[HSE06] rhombohedral Ga2MgN2 (R-3m, no. 166): calculated band gap E_g = 2.39 eV
[HSE06] Al6B19O30N5 (R3m): calculated band gap E_g = 9.00 eV
[HSE06] orthorhombic As2Ca2Cd (Cmc2_1, no. 36): calculated band gap E_g = 1.58 eV [experiment: band gap 1.0 eV (UV/vis absorption)]
[HSE06] RbZnSb (P63/mmc): calculated band gap E_g = 1.12 eV
[HSE06] orthorhombic lead sulfate (Cmcm, no. 63): calculated band gap E_g = 5.74 eV
[r2SCAN+rVV10] monoclinic Cl4Cs2In (C2/m, no. 12): calculated band gap E_g = 1.42 eV
[r2SCAN] monoclinic Au5Ga3Na (C2, no. 5): calculated band gap E_g = 0.00 eV
[DD-r2SCANH with spin-orbit coupling] PbGeTeO6 (P312): calculated band gap E_g = 4.38 eV
[r2SCAN] tetragonal Hg2PbSn (P4/mmm, no. 123): calculated band gap E_g = 0.00 eV
[HSE06] K2NiF4-type barium orthoplumbate: calculated band gap E_g = 2.45 eV [experiment: band gap 1.45 eV (powder, diffuse reflectance)]
[HSE06] rhombohedral AlF6LiRb2 (R-3m, no. 166): calculated band gap E_g = 9.70 eV
[r2SCAN] zinc blende ZnS: calculated band gap E_g = 2.69 eV [experiment: band gap 3.54 eV (sphalerite, 298 K)]
[HSE06] rhombohedral BiKO6Zr2 (R3, no. 146): calculated band gap E_g = 4.79 eV
[HSE06+D3] beta-antimony tetroxide (C2/c, no. 15): calculated band gap E_g = 3.71 eV [experiment: SbO2 (Pna21): band gap 3.26 eV (powder, UV-vis absorption at room temperature)]
[DD-r2SCANH with spin-orbit coupling] orthorhombic lithium molybdate (Pmn2_1, no. 31): calculated band gap E_g = 8.05 eV
[r2SCAN] tetragonal AsCsRu (P4/nmm, no. 129): calculated band gap E_g = 0.00 eV